DFT results

Al3NiSm3Ge2 in P-62m by r²SCAN => average volume per atom 20.2 Å³/atom
ordered NaGe0.5Si0.5 in C2/c by r²SCAN => average volume per atom 24.1 Å³/atom
PbBr2 in Pbcn by HSEsol => average volume per atom 36.4 Å³/atom [observed: PbBr2 (Pnma): volume 30.32 Å³/atom (diffraction)]
Au7Nb5 in P-6m2 by r²SCAN => average volume per atom 17.4 Å³/atom
AlInK2S4 in I-4 by r²SCAN+rVV10 => average volume per atom 26.2 Å³/atom
AuAgF8 in C2/m by PBE => average volume per atom 16.1 Å³/atom
CsRbO in Pnma by r²SCAN+rVV10 => average volume per atom 27.8 Å³/atom
Rh8B in Fm-3m by r²SCAN => average volume per atom 13.2 Å³/atom
NiThS in P4/nmm by r²SCAN => average volume per atom 20.2 Å³/atom
PdNa2P2 in P2_1/c by r²SCAN+rVV10 => average volume per atom 17.6 Å³/atom
Zn2Li10O7 in Amm2 by r²SCAN => average volume per atom 9.1 Å³/atom
AlBaLiSb2 in P3m1 by r²SCAN => average volume per atom 30.2 Å³/atom